At the PBEsol level, the Mg-Au-Ga compound MgAuGa [F-43m, No. 216] shows a volume per atom of 19.7 Å3/atom. Measurements on MgAuGa (P-62m) find a volume of 17.62 Å³/atom (296 K, diffraction).
According to MACE-MPA-0 (machine-learned potential), gadolinium orthoaluminate (GdAlO3) [R-3c, No. 167] has a volume per atom of 10.5 Å3/atom. In experiments on GdAlO3 (Pnma), the volume is 10.38 Å³/atom (295 K, diffraction).
According to PBEsol, Ga3AlAs3Sb [R3m, No. 160] has a volume per atom of 24.2 Å3/atom.
According to PBEsol, rubidium tin antimonide (RbSnSb) [R3m, No. 160] has a volume per atom of 38.0 Å3/atom.
At the TM level, the Pt-Cu-Al compound Pt2CuAl3 [P4/mmm, No. 123] shows a volume per atom of 13.8 Å3/atom.
According to HISS, ordered CdSe0.8Te0.2 [R-3m, No. 166] has a volume per atom of 23.7 Å3/atom.
According to PET-OMAD-S (machine-learned potential), the Y-Ga compound YGa2 [Cmcm, No. 63] has a volume per atom of 20.6 Å3/atom. In experiments on YGa2 (P6/mmm), the volume is 21.05 Å³/atom (diffraction).
At the r2SCAN+D3(BJ)+SOC level, Zn2Sn2AsBiSb2 [C2, No. 5] shows a volume per atom of 30.1 Å3/atom.
According to N12, magnesium cadmium mercury telluride (MgCd4Hg3Te8) [P3m1, No. 156] has a volume per atom of 34.8 Å3/atom.
According to WC, KNaOsO4 [I-4] has a volume per atom of 19.4 Å3/atom.
At the r2SCAN level, the Ta-Cr compound Ta5Cr [P4/mmm, No. 123] shows a volume per atom of 17.0 Å3/atom.
At the HSE06 level, the Pt-Ni-Al compound Pt2NiAl3 [R3m, No. 160] ((11-20) in-plane biaxial strain of +1%) shows a volume per atom of 16.5 Å3/atom.
At the PET-OMAD-S (machine-learned potential) level, LaScNi2Sn2 [P-3m1] (at 2 GPa) shows a volume per atom of 19.9 Å3/atom.
According to r2SCAN, CdAl4P4Te [R3m, No. 160] (uniaxial [11-20] strain of -2%) has a volume per atom of 22.5 Å3/atom.
According to BLYP, RbNaMgZnAs2 [Pmm2, No. 25] has a volume per atom of 28.1 Å3/atom.
According to PBEsol+D3(BJ), Mg8SeSTe6 [Pm, No. 6] has a volume per atom of 30.1 Å3/atom.
At the PBEsol level, Ir2BiSbP2 [P21, No. 4] shows a volume per atom of 19.0 Å3/atom.
At the HSE06 level, the Ta-Nb-V compound Ta2Nb3V [R-3m, No. 166] shows a volume per atom of 17.5 Å3/atom.
According to PET-OMat-S (machine-learned potential), zinc tantalum nitride (ZnTaN2) [P4/mmm, No. 123] has a volume per atom of 10.5 Å3/atom.
At the r2SCAN level, MgZn7SSe7 [P3m1, No. 156] shows a volume per atom of 22.8 Å3/atom.
At the r2SCAN level, NiCd3O4 [Pmmm] shows a volume per atom of 12.1 Å3/atom.
At the SOGGA level, Ti4CuAgAl6 [C2/m] shows a volume per atom of 15.3 Å3/atom.
At the LDA level, barium strontium niobium oxide (Ba3SrNb2O9) [P-3m1, No. 164] ((0001) in-plane biaxial strain of -1.2%) shows a volume per atom of 14.9 Å3/atom. In experiments on unstrained Ba3SrNb2O9 (P63/mmc), the volume is 16.33 Å³/atom (diffraction).
At the HSE06 level, titanium aluminum carbide (TiAlC2) [P4/mmm, No. 123] shows a volume per atom of 9.9 Å3/atom.